Computed values

Al3CuNi4 (P4/mmm) was studied in PET-OMat-S (machine-learned potential), where its elastic modulus C44 equals 113.7 GPa and its Poisson's ratio ν_H in the Hill approximation equals 0.361. Within r2SCAN+rVV10, Sc2CoSi2 (P4/mbm) is found to have a formation energy of -0.75 eV per atom. Pb substituting for In (site 1 of 4) in In4Al3As6Sb (Cm) (1 in 12) was studied in HSE06 hybrid DFT (remark: doubtful: it includes the strain energy of another functional's geometry), where its substitution energy equals 1.62 eV. Within HSE06 hybrid DFT, Si on the Al site in AlCa2O4 (I4/mmm) (1 in 5) is found to have a substitution energy of -2.65 eV. Within SCAN+rVV10, a neutral Sb-on-Zr antisite defect (5-fold site) in Zr5Sb3 (P6_3/mcm) (48-atom cell) is found to have a D(E) averaged from about 0.4 eV below to about 0.4 eV above E_F of 0.662 states/eV per atom. The (100) surface plane of InPd7 (I4/mmm) (9.8 Å film) was studied in MACE-MPA-0 (machine-learned potential), where its E_surf equals 1.48 J/m2. A neutral P vacancy (site 4 of 6) in Ga2AlP3 (Cm) (36-atom cell) was studied in DFT-LDA (remark: doubtful), where its total magnetization of the cell equals 0.103 μB and its maximum spin magnetic moment on a single atom equals 0.010 μB. The (10-10) surface plane of Al3CuY3Ge2 (P-62m) (6.0 Å film) was studied in r2SCAN meta-GGA (remark: doubtful: it includes the strain energy of another functional's geometry), where its E_surf equals 1.18 J/m2. Within DFT-LDA, As substituting for Te (site 1 of 2) in TiTe2 (P63mc) (1 in 16) is found to have a D(E) averaged from about 0.4 eV below to about 0.4 eV above E_F of 0.468 states/eV per atom. Within GGA-PBEsol, the (100) surface of Ag5F3Br2 (C2/m) (15.4 Å film) is found to have an E_surf of 0.35 J/m2. AlAg5La6 (Cmmm) was studied in GGA-PBEsol, where its incompressibility equals 56 GPa. Te on the Br site (site 2 of 2) in SnSrK2Br6 (R3) (16.7% Te) was studied in WC (remark: doubtful), where its total magnetization of the cell equals 0.500 μB and its maximum spin magnetic moment on a single atom equals 0.158 μB. The (010) surface plane of PdPtBa2 (P2_1/m) (6.9 Å film) was studied in SG4, where its E_surf equals 0.68 J/m2. Within HSE06 hybrid DFT, the (11-20) surface plane of InNi2CoSb (P-6m2) (4.1 Å film) (remark: doubtful: it includes the strain energy of another functional's geometry) is found to have an E_surf of 1.25 J/m2. A neutral Si vacancy defect (5-fold site) in ZnPd4Y2Si3 (P-4m2) (30-atom cell, from the pure elements) was studied in r2SCAN meta-GGA, where its E_f equals 1.75 eV. Within PET-OMAD-S (machine-learned potential), a neutral Al-on-Ag antisite defect in AlZn2AgAu4 (R-3m) (32-atom cell, from the pure elements) is found to have an E_f of -0.57 eV. Within DFT-LDA, PdLa (P2_1/m) is found to have a D(E) averaged from about 0.4 eV below to about 0.4 eV above E_F of 0.753 states/eV per atom. Within GGA-PBEsol, Mo2Na8N4SO3 (P1) is found to have a conduction-band effective mass of 0.89 m₀. Within HSE06 hybrid DFT, Au on the Hg site in SnHgAg2SSe3 (Cm) (1 in 4) is found to have a calculated max. energy gap near E_F of 0.441 eV and a calculated ε(lowest unoccupied) − ε(highest occupied) of 0.000 eV. Within optB88-vdW, the (010) surface plane of ZnIrZr2 (P2_1/m) (8.6 Å film) is found to have a D(E) averaged from about 0.2 eV below to about 0.2 eV above E_F of 0.686 states/eV per atom. Within r2SCAN meta-GGA, a neutral Pd-on-Pt antisite defect in Pd6PtSc (P4/mmm) (32-atom cell) is found to have an average outward relaxation of the first-neighbor shell around the defect of 0.005 Å and a maximum host-atom displacement of 0.008 Å. Within GGA-PBEsol, the (11-20) surface plane of HgCd3Te4 (P3m1) (4.6 Å film) is found to have an E_vac − E_VBM of 5.44 eV. Within HSE06 hybrid DFT, InS (Pnnm) is found to have a calculated max. energy gap near E_F of 2.182 eV and a calculated ε(lowest unoccupied) − ε(highest occupied) of 2.182 eV. Measurements on it find a band gap of 2.11 eV (orthorhombic, single crystal, 10 K, optical absorption). Within optB86b-vdW, SiGeC3 (Cm) (remark: doubtful: it includes the strain energy of another functional's geometry) is found to have an energy relative to the composition-weighted average of Si2C3 and Ge2C3 in their Cm forms of -1.239 meV/atom. Within HSE06 hybrid DFT, the (11-20) surface plane of PdFeLa2O6 (R-3) (5.6 Å film) (remark: not the ground state) is found to have an EA of 4.92 eV. A neutral Pd vacancy defect (next to 2 Nb, 8 Pd and 2 Sn) in SnPd6Nb (P4/mmm) (32-atom cell, from the pure elements) was studied in PET-OMAD-S (machine-learned potential), where its E_f equals 1.86 eV. Within AM05, the (001) surface of PbO2 (Pnma) (11.3 Å film) is found to have a calculated minimum vertical band gap of 0.156 eV. Within r2SCAN meta-GGA, Bi2SmLi3 (P-3m1) is found to have a D(E) averaged from about 0.2 eV below to about 0.2 eV above E_F of 0.896 states/eV per atom, a spin polarisation near the Fermi level of 77.71 % and a maximum spin magnetic moment on a single atom of 5.254 μB. Within r2SCAN+rVV10, Ni5Pd4Co2 (C2/m) is found to have a calculated energy band gap of 0.00 eV. Within DD-r2SCANH, P substituting for N in Zn2GeSiN4 (I-42m) (1 in 16) is found to have a calculated max. energy gap near E_F of 2.293 eV and a calculated ε(lowest unoccupied) − ε(highest occupied) of 2.293 eV. Within mTASK, a neutral Al-on-Pd antisite defect (11-fold site) in AlPd5Hf (P4/mmm) (56-atom cell) is found to have a D(E) averaged from about 0.4 eV below to about 0.4 eV above E_F of 0.132 states/eV per atom. Within r2SCAN meta-GGA, the (100) surface of LaMn2SiN (Cmcm) (5.7 Å film) (remark: not the ground state; doubtful) is found to have a WF of 3.42 eV.